Simulation summary

MgZnO2 in Pm, Sn substituting for Mg (site 3 of 3), 1 in 6 by DFT (r2SCAN) => unit-cell edge length a 4.591 Å, lattice parameter b 3.261 Å, c 9.872 Å, mean distance between the dopant and its 4 nearest neighbours 2.249 Å, relative change in mean atomic volume 4.144 %
Al<sub>5</sub>Ag(1 0 0) slab in C2/m, 21.2 Å film by DFT-PBE (remark: doubtful) => electronic density of states near the Fermi level (within about 0.2 eV) 0.380 states/eV per atom
Pd2Cu3 in P4/mmm, Au substituting for Cu (site 2 of 4), 8.33% Au by DFT-PBE (remark: doubtful) => electronic density of states near the Fermi level (within about 0.4 eV) 0.439 states/eV per atom
Pb<sub>8</sub>PtNiRh<sub>2</sub> in P422 by PET-OMat-S (machine-learned potential) => K<sub>0</sub> 70 GPa
α-AlLiO<sub>2</sub>(11-20) slab in R-3m, 7.0 Å film by DFT-PBE => ionisation energy 5.67 eV
CuPt-type GaAs<sub>0.5</sub>Sb<sub>0.5</sub>, neutral antimony monovacancy, 28-atom cell, from the pure elements by SevenNet-0 (machine-learned potential) => formation energy E<sub>f</sub> 1.65 eV
AlIn<sub>5</sub>N<sub>6</sub> in P3m1, neutral indium monovacancy (site 2 of 5), 36-atom cell, from the pure elements by DFT-PBEsol (remark: doubtful) => formation energy E<sub>f</sub> 6.57 eV
ordered Hf<sub>0.5</sub>Ti<sub>0.5</sub>O<sub>2</sub> in I-4m2 by PBE0 => calculated energy band gap 4.46 eV; vs experiment: Hf0.5Ti0.5O2 (orthorhombic, Pbcn): optical gap = 3.42 eV (film, annealed, indirect allowed transition, XPS Hf:Ti 0.38:0.62, optical absorption)
TiRu2Cu in P4/mmm, (110) surface, 6.5 Å film by DFT-PBEsol => workfunction 4.83 eV
ordered Ga<sub>0.25</sub>Al<sub>0.75</sub>N in Pm, neutral nitrogen self-interstitial, 32-atom cell by HSE06@PBE (remark: doubtful) => calculated largest energy gap near the Fermi level 1.880 eV; vs experiment: Ga0.25Al0.75N (alloy, wurtzite, P63mc): band gap = 5.25 eV (film, 300 K, deep-UV photoluminescence)
Al<sub>11</sub>La<sub>3</sub> in C2/m, neutral aluminum monovacancy (12-fold site), 28-atom cell, La-rich by DFT-PBE (remark: doubtful: it includes the strain energy of another functional's geometry) => formation energy E<sub>f</sub> 0.72 eV
Nb<sub>4</sub>P<sub>4</sub>Se<sub>3</sub>S in C2 by PET-MAD-S 1.6 (machine-learned potential) => K<sub>0</sub> 122 GPa
Ag, film with its surfaces parallel to the (001) planes, about 10 Å thick, with Cu for the outermost Ag by DFT-PBE => electronic density of states near the Fermi level (within about 0.2 eV) 0.285 states/eV per atom
Sb<sub>6</sub>STe<sub>8</sub> in C2/m, two-dimensional crystal, 1 layer by PBE+D3(BJ) => cleaving energy 0.44 J m⁻²
HfSiO(1 0 0) slab in P4/nmm, 8.2 Å film by DFT-PBEsol => average nearest-neighbour interatomic distance 2.222 Å, slab thickness between the outermost nuclei 7.247 Å, minimum interatomic distance 2.030 Å
ordered Zr<sub>0.5</sub>Ti<sub>0.5</sub>Si(1 0 0) slab in P2<sub>1</sub>/m, 15.4 Å film by DFT (r2SCAN) => calculated energy band gap 0.00 eV